Computed values

Within PET-MAD-S 1.6 (machine-learned potential), ZnHgCd2Te4 in Cm is found to have a K_0 of 40 GPa.
CoFe7 in I4/mmm was studied in DFT (PBEsol), where its K_0 equals 205 GPa.
Within DFT (PBEsol), TiCrIrZn in F-43m is found to have a K_0 of 195 GPa.
Within MACE-MPA-0 (machine-learned potential), Sc4AsTe2Se in I4/mmm is found to have a K_0 of 65 GPa.
Within DFT (r2SCAN), hexagonal FeGe in P6/mmm is found to have a K_0 of 113 GPa. Experimentally, it has a bulk modulus of 135 GPa (hexagonal kagome parent cell, single crystal, high-pressure single-crystal XRD).
Within PET-MAD-S 1.6+D3(BJ) (machine-learned potential), CdNiLa2O6 in R3 (R3 order with 43% unlike pairs) is found to have a K_0 of 141 GPa.
K2FeSe2O6 in R-3m was studied in DFT (PBEsol), where its K_0 equals 57 GPa.
Within WC, RhPbNaH6 in F-43m is found to have a K_0 of 42 GPa.
Co7SnAl4 in P-3m1 was studied in DFT (PBEsol), where its K_0 equals 174 GPa.
Within DFT (PBEsol), Hg2CdMgS4 in Pmm2 is found to have a K_0 of 60 GPa.
Within PET-OMat-S (machine-learned potential), Mo2FePt9 in P4/mmm (on the lattice of Cr2FePt9) is found to have a K_0 of 232 GPa.
Ni3Hf3Ge2Si in P-62m was studied in PET-OMat-S (machine-learned potential), where its K_0 equals 156 GPa.
CuRuCaSi2 in F222 (F222 order) was studied in MACE-MPA-0 (machine-learned potential), where its K_0 equals 101 GPa.
Within PET-OMat-S (machine-learned potential), AlCuS2 in P42/m is found to have a K_0 of 9 GPa. As measured, AlCuS2 (chalcopyrite, I-42d) has a bulk modulus of 94 GPa.
Within DFT (r2SCAN), PdIr3Sc2Si4 in P-4m2 is found to have a K_0 of 187 GPa.
Within MACE-MPA-0 (machine-learned potential), W8Cu in I4/mmm is found to have a K_0 of 286 GPa.
Within BEEF-vdW, Li7Cu in Fm-3m is found to have a K_0 of 23 GPa.
Within DFT (r2SCAN), Cd4SSe2Te in I-42m is found to have a K_0 of 51 GPa.
Ag3Pt2 in I4/mmm was studied in MACE-MPA-0 (machine-learned potential), where its K_0 equals 126 GPa.
Na5PO4Te in P4/nmm was studied in MACE-MPA-0 (machine-learned potential), where its K_0 equals 32 GPa.
Within MACE-MPA-0 (machine-learned potential), IrRuTaMg in F-43m is found to have a K_0 of 232 GPa.
Ti3Cu8 in C2/m was studied in EAM (force field), where its K_0 equals 87 GPa.
Within rVV10, Fe2CrCSn in P4/mmm (remark: doubtful) is found to have a K_0 of 178 GPa.
Within hybrid DFT (HSE06), NbAlCa2O6 in Fm-3m is found to have a K_0 of 193 GPa.